Calculated properties

CoAl2 intermetallic [P-3m1, No. 164], pressurized to 8 GPa by EAM (force field) -> lowest optical phonon frequency at Γ (imaginary shown as negative) 192.8 cm-1
As1 Ga1 In2 N2 [Imm2, No. 44] by PET-OMAD-S+D3(BJ) (machine-learned potential) -> Debye temperature derived from elastic moduli 332.7 K
Au by r2SCAN+rVV10 -> V/N 17 Å³/atom; vs expt.: volume = 16.96 Å³/atom (diffraction)
Si4GeC3 [P-43m], -2% uniaxial strain along [111] by DFT (r2SCAN) -> strain energy per atom 5.480 meV/atom, uniaxial stress (tension positive) -6.929 GPa
1T-PdSe2 [P-3m1] by r2SCAN+rVV10 -> D(E) averaged from about 0.2 eV below to about 0.2 eV above E_F 0.382 states/eV per atom, mean Fermi speed 5.357 10⁵ m/s
strontium nickel molybdenum oxide Sr2NiMoO6 [I4/m, No. 87], uniaxial strain ∥ [100]: +1% by PET-OMat-S (machine-learned potential) -> strain energy per atom 0.668 meV/atom, uniaxial stress (tension positive) 1.690 GPa
thallium magnesium zinc hydride Tl2MgZnH6 [Fm-3m, No. 225], (110) plane strained biaxially by +2.4% by WC -> electron effective mass 0.26 m0
Co1 Ge2 Ni3 Si2 [Pm, No. 6], (001) plane strained biaxially by -0.75% by DFT (LDA) -> D(E) averaged from about 0.2 eV below to about 0.2 eV above E_F 0.310 states/eV per atom
BiRuO3 [R3c], -2.4% biaxial strain in the (0001) plane by DFT-PBE -> lattice parameter a 5.655 Å, unit cell dimension c 13.50 Å, calculated density 9.543 g/cm^3, mean nearest-neighbor separation 2.119 Å, shortest Ru–neighbor distance in the first coordination shell 2.058 Å, longest Ru bond length in the first coordination shell 2.061 Å
SiO2 [P6222], +1.5% uniaxial strain along [1-100], other dimensions held by AM05 (remark: doubtful) -> harmonic average of the effective mass of holes over crystal directions 2.510 m0
cubic perovskite MgTiO3 by GW (G0W0@PBE) -> calculated electronic band gap 2.3 eV; vs expt.: MgTiO3 (geikielite, R-3): band gap = 3.7 eV
NbRu2Pt intermetallic [Fm-3m, No. 225] by PET-MAD-S 1.6 (machine-learned potential) -> V/N 15 Å³/atom